Task: estimate the DFT (r2SCAN) result for tetragonal Ga7ZnBa2 (P-4m2).
Answer: atomic volume 22.1 Å³/atom

Q: What does hybrid DFT (HSE06) give for rhombohedral SnGeSe2 (R3m)?
A: The atomic volume is 25.6 Å³/atom.

Q: What does DFT (r2SCAN) give for orthorhombic LiSi7B6 (Cmce)?
A: The R(58.4 nm) from TDDFT is 8.4 %, the R(30.4 nm) from TDDFT is 0.30 %, the 1/α at 58.4 nm (TDDFT) is 28.8 nm and the 1/α at 30.4 nm (TDDFT) is 152.1 nm.

Task: estimate the a symmetry test for piezoelectricity result for rhombohedral Al4LiNa11F24 (R-3).
Answer: maximum energy harvesting figure of merit e31,f²/ε 0.0 GPa, hydrostatic charge constant (dh) 0.0 pC/N, largest shear piezoelectric strain constant 0.0 pC/N and k²_max (thickness-shear mode) 0.0 %

Q: What does r2SCAN+rVV10 give for KAl3SnP4 (P3m1)?
A: The ρ is 2.88 g/cm³, the E_compound − E_competing phases is 21 meV per atom and the atomization energy per atom is 3.93 eV per atom.

Q: What does DFT (r2SCAN) give for the (112) surface of Mn5Sn7 (I4mm)?
A: The surface formation energy is 0.72 J/m².

Q: What does rev-vdW-DF2 give for rhombohedral TlSbTe2 (R-3m)?
A: The ρ is 7.14 g/cm³ and the E_compound − E_competing phases is -22 meV per atom.
When it is measured, the density is 7.34 g/cm³ (X-ray density).

Q: What does DFT (r2SCAN) give for hexagonal Cd3PrP3 (P63/mmc)?
A: The formation energy from the elements is -0.63 eV per atom.

Q: What does r2SCAN+U give for cubic CrB4O6N (F-43m) (temperature: 300, grain: 20) (remark: without scattering by spins)?
A: The phonon thermal conductivity κph in the direction where it is highest, from the Boltzmann equation with r2SCAN+U at 300 K is 107.01 W/mK, the average κL at 300 K without isotope scattering (r2SCAN+U, phonon BTE) is 110.48 W/mK, the κL along a at 300 K (BTE, r2SCAN+U) is 107.01 W/mK, the r2SCAN+U phonon thermal conductivity in the b direction at 300 K from the Boltzmann transport equation is 107.01 W/mK and the κL along c at 300 K (r2SCAN+U, phonon BTE) is 107.01 W/mK.

Task: estimate the DFT (r2SCAN) result for tetragonal PdFe (P4/mmm).
Answer: total magnetic moment per atom 1.67 μ_B/atom
Measurements on PdFe (alloy, Fm-3m) find a saturation moment per atom of 1.685 μB (magnetic induction).

Task: estimate the perturbation theory (r2SCAN) result for cubic ZnTe2 (Pa-3) (temperature: 600, bands: hse06, carriers: electrons, doping: 19).
Answer: high-frequency dielectric constant used as input to AMSET 16.0

Q: What does DD-r2SCANH with spin-orbit coupling give for monoclinic WMgSrBaN4 (P21/m)?
A: The calculated E_gap is 3.60 eV.